{"formula": "Fe4SeTe3", "sg": "Amm2", "case": "sheet, 1 layer", "xc": "DFT (LDA)", "theoretical bandgap [eV]": 0.00}
{"formula": "CaC2 (calcium carbide)", "sg": "I4/mmm, #139", "case": "neutral vacancy on the calcium sublattice, cell size N_atoms = 48", "xc": "DFT (r2SCAN)", "mean radial shift ⟨Δr⟩ of the defect's first neighbours (negative if inward) [Å]": 0.053, "max. displacement of host atoms [Å]": 0.125}
{"formula": "vacancy-ordered double perovskite Rb2WCl6", "sg": "Fm-3m, #225", "case": "neutral vacancy on the rubidium sublattice, cell size N_atoms = 36", "xc": "DFT (r2SCAN)", "remark": "doubtful: the average over energy may be far from the value at the Fermi level itself, and can even change the other way", "density of electronic states g(E) within roughly 0.4 eV on either side of the Fermi level [states/eV per atom]": 0.757}
{"formula": "(10-10) PdCrSb2 surface", "sg": "P-3m1, #164", "case": "slab thickness = 3.5 Å", "xc": "SevenNet-0 (machine-learned potential)", "surface formation energy [J/m²]": 0.56}
{"formula": "Sb2S3", "sg": "C2/m", "experiment": "Sb2S3 (orthorhombic stibnite, Pnma): band gap = 1.7 eV (single crystal, optical absorption)", "xc": "r2SCAN+D3(BJ)", "theoretical bandgap [eV]": 1.34}
{"formula": "Sb2Se3 (antimony selenide)", "sg": "Pnma, #62", "case": "two-dimensional crystal, 3 layers thick", "experiment": "Sb2Se3 (Pnma): electron affinity = 4.15 eV", "xc": "HSE06@PBE", "electron affinity χ [eV]": 4.04}
{"formula": "La2CrAlO6", "sg": "R-3", "xc": "WC", "maximum atom-resolved spin moment [μB]": 2.683}
{"formula": "(10-10) hexagonal close-packed zinc surface", "case": "slab thickness = 9.1 Å", "experiment": "Zn (P63/mmc): mean surface energy = 0.83 J/m² (solid at melting point)", "xc": "PET-OMat-S (machine-learned potential)", "surface formation energy [J/m²]": 0.50}